{"compound": "IrNiGe", "space_group": "Pmn2₁, #31", "method": "PBEsol", "ΔHf [eV atom⁻¹]": -0.24}
{"compound": "Cu₂Sb", "space_group": "P4/nmm, #129", "method": "r2SCAN", "ΔHf [eV atom⁻¹]": 0.02, "experiment": "formation enthalpy -12 kJ/mol (thermochemical compilation)"}
{"compound": "WMoS₂Te₂", "space_group": "P-6m2, #187", "method": "LDA", "ΔHf [eV atom⁻¹]": -0.55}
{"compound": "ordered In₀.₅Ga₀.₅Sb", "space_group": "Cm, #8", "method": "MACE-MPA-0 (machine-learned potential)", "ΔHf [eV atom⁻¹]": -0.14}
{"compound": "gamma′-Ni₃Ga", "method": "PBE", "remark": "doubtful: it includes the strain energy of another functional's geometry", "ΔHf [eV atom⁻¹]": -0.27}
{"compound": "TaWMoN₃", "space_group": "P3m1, #156", "method": "PET-MAD-S 1.6 (machine-learned potential)", "ΔHf [eV atom⁻¹]": -0.63}
{"compound": "HfTaSi", "space_group": "Pnma", "method": "TPSS", "remark": "doubtful: it includes the strain energy of another functional's geometry", "ΔHf [eV atom⁻¹]": -0.73}
{"compound": "InAgO", "space_group": "Cmme", "method": "PBEsol", "ΔHf [eV atom⁻¹]": -0.32}
{"compound": "ScGaIn₂N₄", "space_group": "P-42m, #111", "method": "PET-OMat-S (machine-learned potential)", "ΔHf [eV atom⁻¹]": -0.48}
{"compound": "EuAl₂Se₄", "space_group": "Cccm, #66", "method": "PBE+U", "ΔHf [eV atom⁻¹]": -1.52}
{"compound": "ZrPt₇Si₅Ge₃", "space_group": "Pm, #6", "method": "MS2", "remark": "doubtful: it includes the strain energy of another functional's geometry", "ΔHf [eV atom⁻¹]": -0.52}
{"compound": "Li2MgI4", "space_group": "P-42m", "method": "PBE", "ΔHf [eV atom⁻¹]": -1.26}
{"compound": "Ta₃W₃N₄", "space_group": "P4mm, #99", "method": "vdW-DF", "remark": "doubtful: it includes the strain energy of another functional's geometry", "ΔHf [eV atom⁻¹]": -0.72}
{"compound": "SbFeO₃", "space_group": "R3m, #160", "method": "PBEsol", "remark": "not the ground state", "ΔHf [eV atom⁻¹]": -1.22}
{"compound": "Co3Cu", "space_group": "I4/mmm", "method": "PET-OMat-S (machine-learned potential)", "ΔHf [eV atom⁻¹]": 0.11}
{"compound": "CoTi2", "space_group": "Fm-3m", "method": "PBEsol", "ΔHf [eV atom⁻¹]": -0.04}
{"compound": "Cu₂In₂SnSb", "space_group": "P-4m2, #115", "method": "PBEsol", "ΔHf [eV atom⁻¹]": 0.00}
{"compound": "WNb₃Se₄Te₄", "space_group": "P3m1, #156", "method": "LDA", "remark": "doubtful: it includes the strain energy of another functional's geometry", "ΔHf [eV atom⁻¹]": -0.51}
{"compound": "MgCuO₂", "space_group": "Pmn2₁, #31", "method": "PBE", "ΔHf [eV atom⁻¹]": -1.46}
{"compound": "SrGeCO", "space_group": "P3m1", "method": "PBE", "ΔHf [eV atom⁻¹]": 0.11}
{"compound": "InAl3N4", "space_group": "P3m1", "method": "PBE", "ΔHf [eV atom⁻¹]": -0.94}
{"compound": "TiHf₃Se₄Te₄", "space_group": "P3m1, #156", "method": "LDA", "remark": "doubtful: it includes the strain energy of another functional's geometry", "ΔHf [eV atom⁻¹]": -1.06}
{"compound": "MgCdTe2", "space_group": "P-4m2", "method": "MACE-MPA-0 (machine-learned potential)", "ΔHf [eV atom⁻¹]": -0.69}
{"compound": "Ba₂LaTaO₆", "space_group": "R-3, #148", "method": "PBEsol", "ΔHf [eV atom⁻¹]": -3.17}
{"compound": "CaGe", "space_group": "Cmcm, #63", "method": "PBE", "ΔHf [eV atom⁻¹]": -0.66}
{"compound": "ordered Ta₀.₂₅Nb₀.₇₅N", "space_group": "Pmm2, #25", "method": "PET-OMAD-S (machine-learned potential)", "ΔHf [eV atom⁻¹]": -1.33}
{"compound": "moncheite (PtTe₂)", "method": "PBE", "remark": "doubtful: it includes the strain energy of another functional's geometry", "ΔHf [eV atom⁻¹]": -0.38, "experiment": "formation enthalpy -14 kcal/mol, or -0.202 eV/atom (298 K)"}
{"compound": "MnPbCl6", "space_group": "R3", "method": "MACE-MPA-0 (machine-learned potential)", "remark": "doubtful: it includes the strain energy of another functional's geometry", "ΔHf [eV atom⁻¹]": -1.09}
{"compound": "InCu3O2", "space_group": "R-3m", "method": "PBE", "remark": "doubtful: it includes the strain energy of another functional's geometry", "ΔHf [eV atom⁻¹]": -0.43}
{"compound": "WMoTe4", "space_group": "P-6m2", "method": "LDA", "ΔHf [eV atom⁻¹]": -0.20}
{"compound": "Cd6S5Se", "space_group": "P-3m1", "method": "PBEsol", "ΔHf [eV atom⁻¹]": -0.55}
{"compound": "ordered RuGe₀.₅Si₀.₅", "space_group": "P2₁/m, #11", "method": "PBE", "ΔHf [eV atom⁻¹]": -0.37}